First-principles data

Calculations on CuP2BiSe6 (P-31c, trigonal) with PBE+D3(BJ) yield a computed min. direct gap of 0.559 eV. Experimentally, it has a band gap of 1.2 eV (powder, 295 K, diffuse reflectance).
Calculations on ZrSiO4 (P-4m2, tetragonal) with GW (G₀W₀@PBEsol) yield a computed min. direct gap of 3.739 eV.
With r2SCAN, we obtain for Cu3VSe2S2 (Cmm2) (-2.4% biaxial strain in the (010) plane) a computed min. direct gap of 1.449 eV.
Calculations on matlockite (PbFCl) ((100) in-plane biaxial strain of -3%, no out-of-plane cell relaxation) with HSE06@PBE yield a computed min. direct gap of 4.543 eV. Measurements on unstrained PbFCl (P4/nmm) find a band gap of 5.2 eV (single crystal, reflection spectroscopy).
Calculations on LaYBr3Cl3 (P-6, hexagonal) (ε_biax = +2.25% in the (0001) plane) with HSE06@PBE yield a computed min. direct gap of 5.531 eV.
With optB88-vdW, we obtain for HfSnS4 (P-3m1, trigonal) (ε_biax = +1.6% in the (0001) plane) a computed min. direct gap of 1.581 eV.
With HSE06@PBE, we obtain for TaNbO5 (P2/m, monoclinic) a computed min. direct gap of 4.314 eV.
With HSE06@PBE, we obtain for InGaAl2N4 (P3m1, trigonal) (uniaxial strain ∥ [1-100]: +1%, transverse dimensions constant) a computed min. direct gap of 2.377 eV.